{"formula": "Sc0.25Bi0.75FeO3", "sg": "R3c", "case": "random mixed crystal", "xc": "r2SCAN+U", "average sphere-integrated spin moment magnitude per Fe atom [μB]": 3.88}
{"formula": "4H-SiC", "sg": "P63mc", "case": "Sc on Si's site next to interstitial F", "xc": "HSE06", "remark": "shallow levels aren't counted", "most positive stable net charge [e]": 1, "most negative stable charge state [e]": -2}
{"formula": "AsP", "sg": "C2/m", "xc": "r2SCAN+rVV10", "computed bandgap energy [eV]": 0.00, "experiment": "AsP (alloy, Cmce): band gap 0.23 eV (FTIR absorption)"}
{"formula": "tetragonal ZrO2", "case": "H_i diffusion, +1 charge state", "xc": "CCSD(T) embedded in RPA+", "remark": "this method missed its lab check", "barrier to long-range migration in 3D [eV]": 0.36}
{"formula": "La3GaO6", "sg": "Cmc2_1", "case": "native Ga interstitial (Ga_i), growth conditions giving the lowest defect formation energy", "xc": "r2SCAN with HSE06 band edges", "remark": "further charges may be stable", "formation energy with the Fermi level at midgap [eV]": 2.50}
{"formula": "YMo2SbO9", "sg": "C2/c", "case": "Te on Sb's site, in the growth that favours it most", "xc": "r2SCAN with HSE06 band edges", "remark": "further charges may be stable", "defect formation energy of the +1 charge state for E_F at the valence band edge [eV]": -1.89}
{"formula": "HgCd2S3 (100) surface", "sg": "Cmc2_1", "case": "CdS termination above CdS, from the bulk band edges", "xc": "HSE06", "valence band maximum below the vacuum level [eV]": 6.51}
{"formula": "LiBeP (001) surface", "sg": "P4/nmm", "case": "Li termination above P, from the bulk band edges", "xc": "HSE06", "valence band maximum below the vacuum level [eV]": 3.38}